{"compound": "Sc2AuZn2", "space_group": "I4mm, no. 107", "method": "r2SCAN", "N(EF) [per eV per atom]": 0.46}
{"compound": "BaMoO4", "space_group": "Pnma, no. 62", "method": "r2SCAN", "Ba 5p orbital occupancy per atom": 6.0, "centroid of the occupied Ba 5p PDOS (E_VBM = 0) [eV]": -9.79, "Mo 4d orbital occupancy per atom": 3.5, "centroid of the occupied Mo 4d PDOS (E_VBM = 0) [eV]": -3.19, "O 2p orbital occupancy per atom": 4.9, "centroid of the occupied O 2p PDOS (E_VBM = 0) [eV]": -1.50}
{"compound": "Na2TlGaSe4", "space_group": "I-42m, no. 121", "method": "HSE06", "calculated direct band gap [eV]": 2.16, "calculated band-gap energy (incl. SOC) [eV]": 1.96, "calculated spin-orbit-corrected direct band-gap energy [eV]": 2.11}
{"compound": "Li3Cu4FeO8", "space_group": "C2/m, no. 12", "method": "HSE06", "calculated bandgap energy [eV]": 0.0}
{"compound": "CuScSnSe3", "space_group": "Pnma, no. 62", "method": "r2SCAN", "electronic band gap at the r2SCAN level without SOC [eV]": 1.42}
{"compound": "Sm2Co15Ga2", "space_group": "R-3m", "method": "r2SCAN", "unscreened plasma frequency [eV]": 3.17, "rms band velocity at the Fermi level [×10⁵ m/s]": 2.75, "ρλ [×10⁻¹⁶ Ω m²]": 17.9, "minimum plasma frequency [eV]": 2.96, "highest plasma frequency ωp in any direction [eV]": 3.55, "electrical resistivity times electron mean free path (ρ·λ) for transport along the best axis [×10⁻¹⁶ Ω m²]": 16.3}
{"compound": "Cs2CeCu2Se4", "space_group": "C2/m, no. 12", "method": "r2SCAN+rVV10", "cell volume per atom [Å^3/atom]": 28}
{"compound": "V2RuIr", "space_group": "Amm2, no. 38", "method": "r2SCAN", "cell volume per atom [Å^3/atom]": 14}
{"compound": "La2CuAu3Al4", "space_group": "P-4m2", "method": "r2SCAN", "modulus of elasticity in shear [GPa]": 37.8, "Young's modulus (Y) [GPa]": 101, "Poisson's ratio σ": 0.33, "density ρ [g/cc]": 8.49, "bulk modulus B [GPa]": 101, "universal anisotropy": 0.31}
{"compound": "InGa5", "space_group": "P4/mmm, no. 123", "method": "r2SCAN", "ε″ (interband, 0.5 eV)": 130, "ε″ (interband, 0.75 eV)": 62, "ε″ (interband, 1 eV)": 48, "ε″ (interband, 1.25 eV)": 45, "ε″ (interband, 1.5 eV)": 42, "ε″ (interband, 2 eV)": 15}
{"compound": "perovskite BaZrS3", "method": "HSE06", "calculated direct band gap [eV]": 1.80, "calculated band-gap energy (incl. SOC) [eV]": 1.76, "experiment": "band gap 1.92 eV (single crystal, 295 K, band-to-band photoluminescence), band gap 1.78 eV (powder, diffuse reflectance)"}
{"compound": "Rb2ZnTe2", "space_group": "Ibam, no. 72", "method": "r2SCAN+rVV10", "Te 5p orbital occupancy per atom": 5.2, "centroid of the occupied Te 5p PDOS (E_VBM = 0) [eV]": -1.14}